Simulation summary

Formula & Space group & System & Functional & Remark & Formation enthalpy [eV per atom] & measured \\
\hline
NaCl-type ytterbium monotelluride & - & - & vdW-DF2 & - & -1.51 & - \\
Ba4Au3Ge20 & Pm-3n, #223 & - & r²SCAN, corrected for spin-orbit coupling & - & -0.37 & - \\
AlB2-type TiB2 & P6/mmm & on the r2SCAN structure & RPA & from hcp Ti & -1.05 & formation enthalpy = -323.8 kJ/mol, or -1.119 eV/atom (298 K) \\
otavite (cadmium carbonate) & - & - & RPBE & - & -1.24 & formation enthalpy = -750.6 kJ/mol \\
Pd(IO3)2 (palladium iodate) & Pbca, #61 & - & DFT (LDA) & - & -0.56 & - \\
alpha-KNO3 & Pnma & - & hybrid DFT (HSE06) & - & -0.98 & formation enthalpy = -494.63 kJ/mol (298.15 K) \\
infinite-layer LaNiO2 & - & - & optB88-vdW & - & -2.43 & - \\
L12 ScRh3 & - & - & HSEsol & - & -0.76 & formation enthalpy = -206.8 kJ/mol, or -0.5358 eV/atom (powder, direct synthesis calorimetry) \\
Rb2ZrF6 & P-3m1 & - & vdW-DF3-opt2 & - & -3.56 & - \\
YbCl2 (ytterbium(II) chloride) & Pbca, #61 & - & MS2 & - & -2.35 & formation enthalpy = -184.5 kcal/mol, or -2.667 eV/atom (298 K, solution calorimetry) \\
hexagonal tungsten carbide & P-6m2, #187 & - & BEEF-vdW, with its ensemble's spread & - & -0.12 & formation enthalpy = -37.7 kJ/mol (298 K) \\
Nb2SnC MAX phase & P63/mmc & - & SCAN & - & -0.50 & - \\
zircon-type YAsO4 & I41/amd & - & SCAN & - & -2.63 & - \\
AuSe (gold monoselenide) & C2/m, #12 & - & HSE06, corrected for spin-orbit coupling & - & -0.12 & formation enthalpy = -3.9 kJ/mol (β, 298 K) \\
Ba4B11O20F & Cmc2_1, #36 & - & B3LYP & - & -2.94 & - \\
monoclinic Fe4Al13 & - & - & rVV10 & - & -0.32 & - \\